Calculated properties

MnNiS2 (space group R-3m) / DFT (LDA) / computed band gap 0.00 eV
CaZn₃O₄ (space group Amm2), (010)-oriented surface, 11.8 Å thick layer / DFT-r2SCAN (remark: doubtful: the cells may differ in a second way, such as a distortion that only some of them made, so their differences needn't come from the stated change) / computed band gap 1.73 eV
InAlSb2 (space group R3m) / HSE06@PBE / computed band gap 1.09 eV
SnHfO4 (space group I41md), (110) surface, 9.7 Å film / DFT-PBE / computed band gap 2.32 eV
GaAlAs₂ (space group Pmn2₁), (100)-oriented surface, 8.0 Å thick layer / HSE06@PBE / computed band gap 1.75 eV
Na₄AgAu₃Te₂Se₂ (space group Fmm2) / DFT-PBEsol / computed band gap 0.00 eV
PdAl, slab cut parallel to the (110) plane, thickness ~9 Å, Mg replacing the outermost Al atoms / DFT-PBE / computed band gap 0.00 eV
ScAuSi (space group P-62m) / DFT-PBE / computed band gap 0.00 eV
BN (space group P6̄m2), two-dimensional structure, 2-layer-thick film / r2SCAN+rVV10 / computed band gap 5.07 eV [measured: BN (P-6m2): optical gap 5.83 eV (film, 1 layer, UV-vis absorption)]
Ti2AlC MAX phase (space group P63/mmc), (11-20) surface, 7.6 Å film / optB88-vdW / computed band gap 0.00 eV [measured: bulk Ti2AlC (MAX phase, P63/mmc): band gap 0 eV (a metal, no gap)]
GaAl₂PAs₂ (space group P3m1) / HSE06@PBE / computed band gap 1.93 eV
ZrTiS₄ (space group P2₁2₁2) / HSEsol / computed band gap 1.27 eV
LaCuOSe (space group P4/nmm) / revTPSS / computed band gap 1.56 eV [measured: band gap 2.8 eV (ZrCuSiAs type)]
CaF₂ (space group Fm3̄m), (111)-oriented surface, 12.6 Å thick layer / DFT-PBEsol / computed band gap 6.84 eV [measured: bulk CaF2 (Fm-3m): band gap 12.0 eV (approximate value)]
rock-salt PbTe (space group Fm3̄m), (001)-oriented surface, 13.1 Å thick layer / HSE06@PBE / computed band gap 1.54 eV [measured: bulk PbTe (Fm-3m): band gap 0.3 eV (approximate)]
CoCu₂ (space group P3̄m1), (112̄0)-oriented surface, 6.2 Å thick layer / DFT-PBEsol / computed band gap 0.00 eV
CsHfBr₃ (space group P6₃/mmc) / DFT (LDA) / computed band gap 0.00 eV
Zr₂GaBi (space group Amm2), (010)-oriented surface, 3.9 Å thick layer / DFT-PBEsol / computed band gap 0.00 eV
TlGaGe2Te2 (space group R3m), sheet, 1 layer / HSE03 / computed band gap 0.19 eV
In₃P₂As (space group P3m1), (112̄0)-oriented surface, 8.5 Å thick layer / DFT-r2SCAN / computed band gap 1.46 eV
Sb₂S₃ (space group R3̄m), two-dimensional structure, 3-layer-thick film / HSEsol / computed band gap 0.83 eV [measured: bulk Sb2S3 (orthorhombic, Pnma): band gap 1.7 eV (300 K)]
ZrMoTe₄ (space group P2₁/m) / HSE03 / computed band gap 0.00 eV
TiNbN2 (space group I41/amd) / DFT-r2SCAN / computed band gap 0.00 eV
Sb2Se3 (space group Pnma) / HSE06@PBE / computed band gap 1.19 eV [measured: band gap 1.15 eV]
Cd₅STe₄ (space group R3m) / PBE+D3 / computed band gap 0.44 eV
GaAlO₃ (space group R32) / vdW-DF-cx / computed band gap 3.75 eV [measured: GaAlO3 (alloy, R-3c): band gap 6.45 eV (film, XPS energy-loss onset)]
alpha-TeO2 (space group P41212) / DFT-HSE06 / computed band gap 4.04 eV [measured: band gap 3.58 eV (powder, 295 K, diffuse reflectance)]
KCrAs₂S₇ (space group C2) / PBEsol0 / computed band gap 2.78 eV
orthorhombic SnF₂, (001)-oriented surface, 16.3 Å thick layer / GLLB-SC / computed band gap 5.42 eV
SrCO₃ (space group Pnma), (110)-oriented surface, 11.2 Å thick layer / PBE0@PBE / computed band gap 5.91 eV
MoCoSi (space group Pnma), (100)-oriented surface, 9.1 Å thick layer / DFT-PBE / computed band gap 0.00 eV
Ba₂HfZrO₆ (space group P4/mmm) / HSE03 / computed band gap 4.59 eV